Simulation summary

Compound & Space group & Functional & Volume per atom [Å³/atom] & experimental value \\
\hline
nickel trifluoride & C2/m & r2SCAN+U+rVV10 & 11.5 & - \\
Li$_{2}$Mn$_{3}$F$_{8}$ & P$\bar{1}$ & r2SCAN+U & 11.7 & - \\
Ba$_{3}$MgPtO$_{6}$ & R$\bar{3}$c & r²SCAN & 15.4 & - \\
HfZrTiNiPd$_{3}$As$_{4}$ & Pm & r²SCAN & 17.1 & - \\
Rh5In4Sn & P4/mmm & r²SCAN & 16.6 & - \\
Ba2Zn4SnGe3 & P-4m2 & r²SCAN & 22.5 & - \\
ScHf$_{2}$NbC$_{4}$ & P2/m & r²SCAN & 12.1 & - \\
La$_{7}$Ni$_{2}$Te$_{2}$ & Imm2 & r²SCAN & 31.1 & - \\
LaNi$_{4}$Ge$_{2}$ & I4/mcm & r²SCAN & 14.6 & - \\
CoFe$_{2}$PaO$_{6}$ & Pc & r2SCAN+U & 11.2 & - \\
Cs$_{3}$Cu$_{2}$Br$_{5}$ & Pnma & r2SCAN+rVV10 & 34.6 & volume 35.68 Å³/atom (diffraction) \\
Ca2Ir12Si7 & P-6 & r²SCAN & 14.9 & - \\
YbBr2 & Pnnm & r2SCAN+rVV10 & 31.7 & volume 33.46 Å³/atom (diffraction) \\
CsZn2NpCl8 & R-3 & r2SCAN+rVV10 & 27.8 & - \\
Sc(NH3)Cl3 & P-1 & r2SCAN+rVV10 & 16.6 & volume 17.13 Å³/atom (diffraction) \\
Ca$_{2}$ZnAl & Amm2 & r²SCAN & 26.7 & - \\
La3Ag2In4 & C2/m & r²SCAN & 27.2 & - \\
Fe$_{2}$MnAl & Immm & r²SCAN & 12.6 & - \\
Sr$_{2}$Ir$_{3}$Sn & R$\bar{3}$m & r²SCAN & 20.5 & - \\
LaAuAl$_{2}$ & Cmcm & r²SCAN & 21.2 & - \\
Sc3Ir7B2 & Cmmm & r²SCAN & 14.4 & - \\
CaCuMg$_{6}$O$_{8}$ & P4/mmm & r²SCAN & 9.9 & - \\
Tl3CdMn2F9 & P-3m1 & r2SCAN+U & 15.8 & - \\
AgTiS$_{2}$ & P6$_{3}$/mmc & r²SCAN & 19.2 & - \\